Crystal & Symmetry & System & lab value & Functional & Result \\
\hline
La4O4TeS & Cmmm & - & - & DFT (r2SCAN) & unit-cell edge length a 5.737 angstrom; cell length b 12.91 angstrom; c-axis length 5.737 angstrom; volumetric mass density 6.091 g/cm3; mean nearest-neighbour (NN) spacing 2.596 angstrom; shortest La nearest-neighbour distance 2.371 angstrom \\
L12 Fe3Ga & Pm-3m & - & a = 3.701 Å (diffraction) & DFT (r2SCAN) & unit-cell edge length a 3.641 angstrom; volumetric mass density 8.162 g/cm3; mean nearest-neighbour (NN) spacing 2.575 angstrom; shortest Fe nearest-neighbour distance 2.575 angstrom; d_max from Fe to its first coordination shell 2.575 angstrom \\
CsAcTeSe & R3m, rhombohedral & - & - & DFT (r2SCAN) & unit-cell edge length a 4.737 angstrom; c-axis length 26.43 angstrom; volumetric mass density 5.495 g/cm3; mean nearest-neighbour (NN) spacing 3.352 angstrom; shortest Te nearest-neighbour distance 3.347 angstrom; d_max from Te to its first coordination shell 3.347 angstrom \\
magnesium carbodiimide (MgCN2) & P63/mmc, hexagonal & -3.6% [1-100] uniaxial strain & - & hybrid DFT (HSE06) & unit-cell edge length a 3.190 angstrom; c-axis length 9.443 angstrom; volumetric mass density 2.510 g/cm3; mean nearest-neighbour (NN) spacing 1.454 angstrom; shortest N nearest-neighbour distance 1.220 angstrom; d_max from N to its first coordination shell 1.220 angstrom \\